Computed values

Formula, Symmetry, Case, measured, Theory, Remark, Result
hexagonal Cd2 Mn1 S3, P63mc, "+3% biaxial strain in (11-20), no Poisson relaxation", -, WC, not the ground state, net moment 0.83 μB per atom
trigonal vanadium ditelluride, P-3m1, under +2.4% shear between [1-100] and [0001], -, r2SCAN+D3(BJ), "doubtful: the cells may be in different spin or electronic states, so their differences needn't come from the stated change", density of states within about 0.2 eV of the Fermi level 0.662 states/eV per atom; mean Fermi velocity 2.586 10⁵ m/s; spin polarisation near the Fermi level 69.80 %; largest spin moment on one atom 1.639 μB; energy relative to the unstrained cell -0.447 meV/atom; shear stress 0.292 GPa
cubic calcium hexafluoroplumbate, Fm-3m, at a pressure of 6 GPa, -, r2SCAN, -, volume 18.4 Å³ per atom
tetragonal Fe1 Lu3 Sb1, P4/mmm, at the lattice parameters of La3FeSb, -, HSE06, -, theoretical band gap 0.00 eV
Cs3SO4H, P-43m, -, -, HSE06, without LO-TO splitting, top optical phonon 1104 cm⁻¹
rhombohedral Al4 Pd1 Si1, R-3m, -, -, r2SCAN, -, resistivity at 300 K 14.8 μΩ cm
trigonal Ba3 Ge2 In3 O14 Sb1, P321, -, -, r2SCAN-L, -, mean electron mass 0.37 electron masses
LiBaScAs2, I-4m2, -, -, LDA, -, mean electron mass 0.29 electron masses
rhombohedral Ba2 Bi1 O6 Ta1, R-3, at a pressure of 15 GPa, "Ba2 Bi1 O6 Ta1 (R-3): band gap 3.2 eV (film, 40 nm, optical absorption)", rVV10, -, theoretical band gap 2.32 eV
full-Heusler TiCo2Ge, -, at the lattice parameters of TiCo2Si, -, HSE06, -, lowest optical phonon at the zone centre (negative if imaginary) 238.1 cm⁻¹
Ta2Mo, P4/nmm, -, -, HSE06, -, volume 17.1 Å³ per atom
Cu2InAlS3Se, P1, -, -, LDA, -, hole mass (harmonic mean over directions) 0.380 m_e
wurtzite ZnS, P63mc, +1.5% shear strain between [0001] and [11-20], "unstrained ZnS (phase not stated): hole mobility 10 cm²/(V s) (300 K, high purity); unstrained ZnS (sphalerite, F-43m): electron mobility 160 cm²/(V s) (Hall mobility, synthetic)", PBEsol on HSE06 bands + spin-orbit coupling, -, electron mobility at 300 K (mean over directions) 439.0 cm²/(V s); hole mobility at 300 K (mean over directions) 38.86 cm²/(V s)
tetragonal aluminum thiophosphate, I-4, (001)-plane biaxial strain: +1%, -, PBEsol, -, theoretical smallest direct gap 2.420 eV
monoclinic Nb1 O6 Sn1 Ta1, Cm, -, -, r2SCAN, -, energy of formation -2.58 eV per atom
orthorhombic Al2 As1 In2 N3, Cmm2, at a pressure of 3 GPa, -, PBEsol, without LO-TO splitting, top optical phonon 626 cm⁻¹